DFT results

Li5AgCl6 in No. 164; DFT-PBEsol; hole mass (harmonic mean over directions) 3.443 m_e
MgNiCo4O8 in No. 216; DFT-PBEsol; density 5.745 g/cm³; mean distance to the nearest neighbour 1.903 Å; lattice constant a 8.023 Å; mean distance from the Co site to its 6 nearest neighbours 1.900 Å
Gd2Re3Ge2Si2 in No. 14; PBE+U; energy of formation -0.41 eV per atom
MgZn6O7 in No. 12, ε_[010] = +1.2%, uniaxial; DFT-r2SCAN; mean electron mass 0.23 electron masses
LuOF in R-3m; PET-OMat-S (machine-learned potential) (remark: without LO-TO splitting); top optical phonon 496 cm⁻¹
YAlSe3 in No. 221, pressure: 2.5 GPa; DFT-PBEsol; density of states within about 0.2 eV of the Fermi level 0.206 states/eV per atom
Sn2AlTaO6 in P4/mmm; DFT (LDA) (remark: without LO-TO splitting); top optical phonon 772 cm⁻¹
GaY2N3 in P3m1; GW (G0W0@PBE); calculated band gap 1.55 eV
W3MoS8 in No. 187, +2.25% biaxial (0001) strain at constant perpendicular cell length; CHGNet 0.3.0+D3(BJ) (machine-learned potential); energy relative to the unstrained cell 13.28 meV/atom; mean in-plane stress, positive in tension 5.214 GPa
RuCo11 in No. 25; MACE-MPA-0 (machine-learned potential); bulk modulus 204 GPa
NaMgNdHg in No. 216, ε_[001] = -2%, uniaxial; DFT-PBEsol (remark: not the ground state); volume 26.0 Å³ per atom
TaNbCo6 in No. 123, ε_[001] = +0.8%, uniaxial; DFT-PBE; mean transverse strain -0.248 %
Sn2Si3 in No. 8, (001) plane strained biaxially by +2%; DFT-r2SCAN; energy relative to the unstrained cell 8.303 meV/atom; mean in-plane stress, positive in tension 2.576 GPa
wurtzite aluminum nitride in No. 186, ε_[11-20] = -1.5%, uniaxial; DFT-PBE; mean transverse strain 0.355 %
L12 Ni3Au; DFT-PBEsol (remark: doubtful); net moment 0.37 μB per atom [expt.: Ni0.75Au0.25 (alloy, Fm-3m): saturation moment per atom = 0.32 μB (quenched solid solution, from saturation magnetisation extrapolated to 0 K)]
WMoC2 in No. 194, (0001) plane strained biaxially by -1.5%; DFT-PBEsol; strain normal to the (0001) plane 0.680 %
Ge7C in No. 156; SevenNet-0 (machine-learned potential) (remark: doubtful: it relaxed to a cell whose proportions differ from the given one's by over 8%; without LO-TO splitting); top optical phonon 537 cm⁻¹
MgCdZn2O4 in No. 156, (0001) plane strained biaxially by +1.5%; PBE0@PBE; calculated band gap 2.14 eV
manganese(II) sulfide in No. 194; DFT-PBEsol (remark: not the ground state); density of states within about 0.2 eV of the Fermi level 0.621 states/eV per atom; spin polarisation near the Fermi level -20.83 %; largest spin moment on one atom 1.933 μB [expt.: MnS (α, Fm-3m): ordered moment = 5 μB (for Mn, low temperature, neutron diffraction)]
Ca3O2Se in No. 139; vdW-DF-cx; volume 18.3 Å³ per atom
MgCdZn3Se5 in No. 160; DFT-PBE; volume 25.4 Å³ per atom
GeSi4 in No. 8, (100) plane strained biaxially by -1%; DFT-PBE; energy relative to the unstrained cell 2.538 meV/atom; mean in-plane stress, positive in tension -1.933 GPa
MgSc4CdAl2 in R-3m; DFT (LDA); volume 19.5 Å³ per atom
CdHgZnTe3 in No. 8; DFT-r2SCAN; mean electron mass 0.06 electron masses
Li2MnOF4 in No. 36; PBE+U; energy of formation -2.69 eV per atom
zinc-blende aluminum arsenide in No. 216; PET-OMat-S (machine-learned potential); energy of formation -0.48 eV per atom [expt.: formation enthalpy = -116.3 kJ/mol (298.15 K)]
Ge4S2SeTe in Pm, +1% biaxial strain in the (001) plane; rev-vdW-DF2 (remark: doubtful); energy relative to the unstrained cell 1.182 meV/atom
In2GaAlP4 in No. 82, (100) plane strained biaxially by -2%; PBE0@PBE; calculated band gap 2.75 eV [expt.: unstrained Al0.25Ga0.25In0.5P (alloy, F-43m): band gap = 2.25 eV (disordered alloy, at direct-indirect crossover composition)]
WP in I41md, on the lattice of TaP; RPBE; density of states within about 0.2 eV of the Fermi level 0.591 states/eV per atom; mean Fermi velocity 4.384 10⁵ m/s
ScAlN2 in No. 123; DFT (LDA); energy of formation -1.79 eV per atom
Li2GeO3 in Cmc21; HSE06@PBE; calculated band gap 5.56 eV [expt.: optical gap = 6.0 eV]
GaAlO3 in No. 155, (11-20) plane strained biaxially by -1.2%; MACE-MPA-0 (machine-learned potential); energy relative to the unstrained cell 3.487 meV/atom; mean in-plane stress, positive in tension -5.076 GPa